{"formula": "Zn2ScO2N", "sg": "No. 164", "xc": "HSE06+D3", "computed E_g (direct) [eV]": 2.02, "ρ_calc [g/cm³]": 5.33}
{"formula": "GaIn3Sb4 at −0.3% strain", "xc": "DFT (PBEsol)", "formation energy relative to the binaries [meV atom⁻¹]": 10.3}
{"formula": "ThBeP2", "sg": "No. 122", "xc": "r²SCAN+rVV10", "ρ_calc [g/cm³]": 6.69, "decomposition energy (negative if stable) [meV atom⁻¹]": 218, "cohesive energy [eV atom⁻¹]": 5.21, "total DOS at the Fermi energy [per eV per atom]": 0.24}
{"formula": "CsCuSnF6", "sg": "No. 119", "xc": "DFT (r2SCAN)", "ρ_calc [g/cm³]": 4.10, "decomposition energy (negative if stable) [meV atom⁻¹]": 108, "cohesive energy [eV atom⁻¹]": 3.91}
{"formula": "Mn3ZnAl4", "sg": "P4/nmm", "xc": "DFT (r2SCAN)", "ρ_calc [g/cm³]": 4.96, "decomposition energy (negative if stable) [meV atom⁻¹]": 35, "cohesive energy [eV atom⁻¹]": 3.42, "total DOS at the Fermi energy [per eV per atom]": 0.38}
{"formula": "BaSrFe2O6", "sg": "No. 123", "xc": "r²SCAN+U", "decomposition energy (negative if stable) [meV atom⁻¹]": 26, "total DOS at the Fermi energy [per eV per atom]": 0.14}
{"formula": "CdO", "sg": "Fm-3m", "case": "(100) surface", "xc": "DFT (PBE)", "surface energy γ [J m-2]": 0.6, "lab value": "CdO (Fm-3m): mean surface energy = 0.5 J/m² (rough surface enthalpy from heat of dissolution of powder, heat of solution calorimetry)"}
{"formula": "Zn4P6N12S", "sg": "I-43m", "xc": "hybrid DFT (HSE06)", "computed energy gap [eV]": 5.8}
{"formula": "TcPt3B", "sg": "No. 164", "xc": "DFT (r2SCAN)", "computed energy gap [eV]": 0.0}
{"formula": "NpNi2BN (010) surface", "sg": "No. 63", "xc": "RPBE", "energy of carbon adsorption with the revised Perdew–Burke–Ernzerhof (RPBE) functional [eV]": 3.72, "RPBE E_ad(CH3) [eV]": 1.25, "energy of adsorption of C minus that of CH3 using the Hammer–Hansen–Nørskov revised PBE (RPBE) functional [eV]": 2.47}
{"formula": "CuGa", "sg": "P-3m1", "xc": "DFT (r2SCAN)", "formation energy [eV atom⁻¹]": 0.0}
{"formula": "AcMg2PdSi", "sg": "I4/mmm", "xc": "DFT (r2SCAN)", "atomic volume [Å³ per atom]": 22}
{"formula": "Sc3Cu4Si4", "sg": "No. 71", "xc": "DFT (r2SCAN)", "net spin moment [μB per atom]": 0.0}
{"formula": "B2 ZrZn", "xc": "PET-OMat, on slabs that it relaxed and DFT didn't", "Wulff-averaged surface energy from slabs optimized solely with a machine-learned force field [J m-2]": 1.55, "fraction of the equilibrium crystal shape covered by its dominant {hkl} family, from slabs relaxed only with a machine-learning potential [%]": 36, "flatness of the Wulff polyhedron from surface slabs optimised solely by an ML potential": 1, "elongation of the equilibrium crystal shape from slabs relaxed only with a machine-learning interatomic potential": 1, "equilibrium morphology sphericity from slabs optimized solely with a machine learning force field": 0.98}
{"formula": "LaIr3B2 (20-1) surface", "sg": "No. 12", "xc": "DFT (r2SCAN)", "surface energy γ [J m-2]": 1.4}
{"formula": "LiB4O2N3", "sg": "No. 42", "xc": "hybrid DFT (HSE06)", "computed E_g (direct) [eV]": 2.39}
{"formula": "HfBrCl", "sg": "No. 164", "xc": "DD-RSH-CAM with spin-orbit coupling", "computed energy gap [eV]": 1.2}
{"formula": "Heusler Co2FeGa", "xc": "DFT (r2SCAN)", "formation energy [eV atom⁻¹]": -0.3, "lab value": "formation enthalpy = -103.2 kJ/mol (powder, 298 K, high-temperature direct synthesis calorimetry)"}
{"formula": "LaTi3SnSb3", "sg": "No. 69", "xc": "r²SCAN, for its lowest face", "surface energy [J m-2]": 0.39, "electron work function [eV]": 2.81}
{"formula": "rock-salt scandium bismuthide", "xc": "r²SCAN+rVV10", "formation energy [eV atom⁻¹]": -0.9}
{"formula": "La4NiN", "sg": "Cmcm", "xc": "DFT (r2SCAN)", "ρ_calc [g/cm³]": 6.44, "decomposition energy (negative if stable) [meV atom⁻¹]": 45, "cohesive energy [eV atom⁻¹]": 4.77, "total DOS at the Fermi energy [per eV per atom]": 0.91}
{"formula": "KCuHgS2", "sg": "No. 11", "xc": "DFT (r2SCAN)", "atomic volume [Å³ per atom]": 27}
{"formula": "thorium(IV) phosphide (100) surface", "sg": "No. 220", "xc": "DFT (r2SCAN)", "remark": "may be polar", "surface energy γ [J m-2]": 1.3}
{"formula": "strontium pyroniobate", "sg": "No. 74", "xc": "DFT (r2SCAN)", "net spin moment [μB per atom]": 0.0}
{"formula": "GaAs doped to 10^18.1 cm⁻³ with beryllium and grown at 600 °C with the anion chemical potential a fraction 0.42 of the way from the anion-poor to the anion-rich limit", "xc": "r²SCAN", "log10 p (cm^-3)": 18.08, "μ − μ_sat [eV]": -0.783}
{"formula": "YBi2O4Cl", "sg": "No. 123", "xc": "DFT (r2SCAN)", "formation energy [eV atom⁻¹]": -2.2}
{"formula": "cesium hexafluoroaurate", "sg": "No. 166", "xc": "DFT (r2SCAN)", "formation energy [eV atom⁻¹]": -1.7}
{"formula": "zinc thiogallate", "sg": "No. 11", "xc": "r²SCAN+rVV10", "ρ_calc [g/cm³]": 3.95, "decomposition energy (negative if stable) [meV atom⁻¹]": 64, "cohesive energy [eV atom⁻¹]": 3.69, "lab value": "ZnGa2S4 (defect chalcopyrite, I-4): density = 3.8 g/cm³ (structure uncertain)"}
{"formula": "potassium phosphate tribasic", "sg": "No. 59", "xc": "DFT (r2SCAN)", "atomic volume [Å³ per atom]": 17}
{"formula": "KBaScGe2O7", "sg": "Cc", "xc": "DFT (PBEsol)", "ρ_calc [g/cm³]": 4.67}
{"formula": "rock-salt yttrium monoselenide", "xc": "DFT (r2SCAN)", "surface energy γ of the lowest-energy face in its most stable termination [J m-2]": 0.47, "work function Φ for the most stable facet and termination [eV]": 2.74}
{"formula": "beta-strontium imide", "xc": "r²SCAN+rVV10", "net spin moment [μB per atom]": 0.0}